Formula  Space group  Case  Method  Driving force to decompose in water at pH 12.5 and 1.23 V [eV per atom]  Share of its atoms other than O and H that dissolve or leave as gas at pH 12.5 and 1.23 V [%]  Volume of the solids with oxygen that it turns into at pH 12.5 and 1.23 V, over its own
rhombohedral Tl₆UO₁₂  #148  pH: 12.5  a Pourbaix diagram (r2SCAN, with tabulated energies of ions and oxides)  0.02  14  0.8